Calculated properties

Crystal & Symmetry & Case & expt. & Theory & Volume per atom [Å^3/atom] \\
\hline
BaCrSe2 & Pmmn, No. 59 & - & - & r2SCAN & 27.6 \\
AlGeTe3 & P-3m1, No. 164 & - & - & r²SCAN+D4 & 30.6 \\
CaS4Zr2 & C2/m, No. 12 & - & - & r2SCAN & 22.0 \\
CuInSe2 & P3m1, No. 156 & spin-unpolarized & CuInSe2 (I-42d): volume = 24.29 Å³/atom (diffraction) & r2SCAN & 22.3 \\
AgBeF4Li & I-4, No. 82 & - & - & r²SCAN+rVV10 & 11.7 \\
KMgSb & P4/nmm, No. 129 & - & volume = 31.65 Å³/atom (diffraction) & HSE06 & 32.0 \\
CNb2Se2 & P-3m1, No. 164 & - & - & r²SCAN+D4 & 17.5 \\
CaHf2S4 & P2/m, No. 10 & - & - & r2SCAN & 21.5 \\
ErMgZn2 & Fm-3m, No. 225 & - & - & r2SCAN & 19.0 \\
BeAuF3 & I212121 & - & - & r2SCAN & 13.3 \\
Al2SiTi & I4/mmm, No. 139 & - & - & r2SCAN & 14.8 \\
Sr2GaGeN & P21/m & - & - & r²SCAN+rVV10 & 23.0 \\